DFT results

Ag3TlGa2S6 (I-4)
functional: PBEsol
mean electron effective mass: 0.07 m_e

NbBaAs$_2$O$_8$ (P$\bar{3}$m1, no. 164)
functional: r2SCAN
density of states within about 0.4 eV of the Fermi level: 0.303 states/eV per atom

TlH$_2$N (P2$_1$/m, no. 11), +1% biaxial strain in the (001) plane
functional: r2SCAN+rVV10
lattice constant b: 3.527 Å
mean distance to the nearest neighbour: 1.379 Å
shortest distance from N to its first shell of neighbours: 1.025 Å
longest distance from N to its first shell of neighbours: 1.025 Å

Ag3VS3Te (R3m)
functional: HSE06
lattice constant a: 8.979 Å
lattice constant c: 9.909 Å
density: 4.308 g/cm³
mean distance to the nearest neighbour: 2.358 Å

Al7As3Sb4 (R3m)
functional: LAK
calculated smallest direct gap: 1.044 eV

Hf$_2$NaCl$_6$ (P$\bar{3}$1m, no. 162)
functional: SevenNet-0 (machine-learned potential)
remark: without LO-TO splitting
highest zone-center phonon frequency: 265 cm-1

CsK2MnS4 (I-42m)
functional: PBEsol
remark: doubtful
hole mass (harmonic mean over directions): 2.233 m_e

NiMoH6 (R-3m)
functional: r2SCAN
elastic Debye temperature: 569.5 K

CuAgSn (R-3m)
functional: r2SCAN
density of states within about 0.2 eV of the Fermi level: 0.299 states/eV per atom

VPtHfS$_6$ (P$\bar{3}$1m, no. 162)
functional: PET-OMat-S (machine-learned potential)
remark: doubtful: it includes the strain energy of another functional's geometry
energy relative to the P312 order: -25.31 meV/atom

AuScCa$_2$S$_6$ (Fm$\bar{3}$m, no. 225), on the lattice of Ba2ScAuS6
functional: HSE06
calculated band gap: 0.00 eV

MnSrAs (P4/nmm, no. 129), at 4.5 GPa
functional: HSE06
remark: doubtful: it relaxed to a cell whose proportions differ from the given one's by over 8%
transverse speed of sound in a polycrystal: 2.767 km/s
elastic Debye temperature: 324.0 K

Sn$_2$TeSe$_6$ (P$\bar{3}$1m, no. 162), on the lattice of Sn2TeS6
functional: rev-vdW-DF2
density of states within about 0.2 eV of the Fermi level: 0.155 states/eV per atom
shear modulus (Hill average): 22.06 GPa
Young's modulus (Hill average): 58.61 GPa
elastic constant C11: 112.3 GPa
elastic constant C12: 51.10 GPa
elastic constant C13: 35.73 GPa

Mg$_2$PbSeTe$_2$ (P3m1, no. 156)
functional: SevenNet-0 (machine-learned potential)
lowest optical phonon at the zone centre (negative if imaginary): 22.08 cm⁻¹

MnUSr$_2$O$_6$ (Fm$\bar{3}$m, no. 225)
functional: PBEsol
density: 6.843 g/cm³
mean distance to the nearest neighbour: 2.183 Å
lattice constant a: 8.181 Å
mean distance from the Mn site to its 6 nearest neighbours: 1.992 Å
experiment: MnUSr2O6 (distorted perovskite, P21/c): density = 6.6 g/cm³ (from lattice constant, X-ray)

ZnAg$_2$GeS$_2$Se$_2$ (Fmm2, no. 42)
functional: HSE06
calculated band gap: 1.07 eV

InBaP (P6$_3$/mmc, no. 194), on the lattice of BaAgP
functional: HSE06
density of states within about 0.2 eV of the Fermi level: 0.244 states/eV per atom

ZrIrTe$_4$ (P2/m, no. 10)
functional: r2SCAN+rVV10
volume: 28.2 Å³/atom

RuPd3Ge2Si2 (P4mm), +1.5% biaxial strain in the (001) plane, other dimensions held
functional: PBEsol
mean distance to the nearest neighbour: 2.496 Å
shortest distance from Pd to its first shell of neighbours: 2.476 Å
longest distance from Pd to its first shell of neighbours: 2.988 Å

ordered Hg$_{0.25}$Zn$_{0.75}$Te (I$\bar{4}$2m, no. 121)
functional: r2SCAN0
calculated band gap: 2.51 eV

Zn$_2$HgCdS$_4$ (C2, no. 5)
functional: PBEsol
volume: 21.9 Å³/atom

Zr$_2$TiHfSe$_8$ (C2, no. 5)
functional: rev-vdW-DF2
formation energy: -1.30 eV/atom

BiAs$_2$Te$_3$ (P$\bar{3}$m1, no. 164), +1.2% shear strain between [1-100] and [0001]
functional: r2SCAN+D3(BJ)
mean distance to the nearest neighbour: 2.899 Å
shortest distance from Te to its first shell of neighbours: 2.837 Å
longest distance from Te to its first shell of neighbours: 3.230 Å

C40 Al$_2$W, at 2 GPa
functional: LAK
density of states within about 0.2 eV of the Fermi level: 0.685 states/eV per atom

Heusler Ni$_2$MnSb (Fm$\bar{3}$m, no. 225), +1% uniaxial strain along [001]
functional: LDA
density of states within about 0.2 eV of the Fermi level: 0.551 states/eV per atom
mean Fermi velocity: 4.425 10⁵ m/s
spin polarisation near the Fermi level: -12.11 %
largest spin moment on one atom: 3.771 μB

CrLiRbO$_4$ (P31c, no. 159)
functional: HSE06
volume: 16.7 Å³/atom
experiment: CrLiRbO4 (P63): volume = 16.89 Å³/atom (diffraction)

PbSrH$_2$O$_2$ClBr (P3m1, no. 156), +1.6% uniaxial strain along [11-20]
functional: B1WC
calculated smallest direct gap: 4.743 eV

NiY$_6$Ge$_2$ (P$\bar{6}$2m, no. 189)
functional: r2SCAN
volume: 25.1 Å³/atom

cubic perovskite MoBaO$_3$ (Pm$\bar{3}$m, no. 221)
functional: WC
bulk modulus: 198 GPa

TiGe2 (I4/mmm), on the lattice of MoGe2
functional: HSE06
density of states within about 0.2 eV of the Fermi level: 0.635 states/eV per atom
mean Fermi velocity: 5.937 10⁵ m/s

PH4Br (P4/nmm)
functional: rev-vdW-DF2
mean electron effective mass: 0.45 m_e

CoSi (C2/m, no. 12)
functional: PET-OMat-S (machine-learned potential)
volume: 11.9 Å³/atom